We ran r2SCAN+rVV10 on AlB2-type HfB2 (space group P6/mmm) (no spin) and found that its volume per atom is 9.8 Å³/atom. Experiment gives HfB2 (P6/mmm) a volume of 9.90 Å³/atom (diffraction).
When Bi8Ge5O20(CO4) (space group I-4) is calculated with r2SCANh, the volume per atom is 14.8 Å³/atom.
We ran r2SCAN on Li2ZnSiO4 (space group Pmn21) (no spin) and found that its volume per atom is 10.1 Å³/atom.
When SrNdNi2Ge4 (space group Amm2) is calculated with r2SCAN, the volume per atom is 19.1 Å³/atom.
When ScBe3As3 (space group R-3) is calculated with r2SCAN+rVV10, the volume per atom is 16.4 Å³/atom.
When orthorhombic terbium manganite is calculated with r2SCAN, the volume per atom is 11.3 Å³/atom. Measurements on it find a volume of 11.49 Å³/atom (diffraction).
We ran HSE06 on CuCd2InS4 (space group Cm) and found that its volume per atom is 23.6 Å³/atom.
When ThRh3As2 (space group C2/m) is calculated with r2SCAN, the volume per atom is 17.3 Å³/atom.